Computed values

IrPdSi2 [P2_1/m] was studied in DFT-PBE, where its average DOS within approximately ±0.2 eV of the Fermi level equals 0.236 states/eV per atom.
Within DFT-PBE, GeYInSe4 [I-4m2] (on the lattice of GeBiInSe4) (remark: doubtful) is found to have an average DOS within approximately ±0.2 eV of the Fermi level of 0.225 states/eV per atom.
Within DFT-PBEsol, SrZrB4C4 [P4/m] is found to have an average DOS within approximately ±0.2 eV of the Fermi level of 0.098 states/eV per atom.
Within WC, V2NbCN2 [Immm] is found to have an average DOS within approximately ±0.2 eV of the Fermi level of 0.644 states/eV per atom.
Bi2Zn [I4/mmm] was studied in PBE+D3(BJ), where its average DOS within approximately ±0.2 eV of the Fermi level equals 0.556 states/eV per atom.
Sr2NiMoS6 [Fm-3m] was studied in DFT-PBEsol, where its average DOS within approximately ±0.2 eV of the Fermi level equals 0.762 states/eV per atom.
Within DFT-PBEsol, AgTlZn2H6 [P4/mmm] (at 5 GPa) is found to have an average DOS within approximately ±0.2 eV of the Fermi level of 0.099 states/eV per atom.
Co2Ni2As3P [Pmm2] (at 15 GPa) was studied in DFT-PBEsol, where its average DOS within approximately ±0.2 eV of the Fermi level equals 0.553 states/eV per atom.
Within DFT (LDA), FeO [Fm-3m] (+2.4% biaxial strain in the (111) plane, other dimensions held) is found to have an average DOS within approximately ±0.2 eV of the Fermi level of 0.621 states/eV per atom, an average electron speed at the Fermi level of 3.123 10⁵ m/s, a spin polarization near EF of -99.79 %, a largest local magnetic moment (spin contribution) of 3.688 Bohr magnetons, a strain energy per atom of 15.81 meV atom⁻¹ and a ⟨σ∥⟩ (tension positive) of 10.79 GPa. As measured, FeO (Fm-3m) has an ordered moment of 4.03 μB (for Fe, for the composition Fe₀.₉₉O, at 8 K, by neutron diffraction, on a powder).
Within PW91, A15 V3Si [Pm-3n] (+1.5% (001) biaxial strain) (remark: doubtful: the average over energy may be far from the value at the Fermi level itself, and can even change the other way) is found to have an average DOS within approximately ±0.2 eV of the Fermi level of 1.400 states/eV per atom.
Within DFT-PBEsol, Na2OsBr6 [Fm-3m] is found to have an average DOS within approximately ±0.2 eV of the Fermi level of 0.485 states/eV per atom, a spin polarization near EF of -85.94 % and a largest local magnetic moment (spin contribution) of 1.136 Bohr magnetons.
Within DFT-PBEsol, Nb (P = 10 GPa) is found to have an average DOS within approximately ±0.2 eV of the Fermi level of 1.412 states/eV per atom, an average electron speed at the Fermi level of 5.968 10⁵ m/s and a Tm of 3047 K. When Nb (Im-3m) at ambient pressure is measured, the melting point is 2750 K (CRC Handbook value).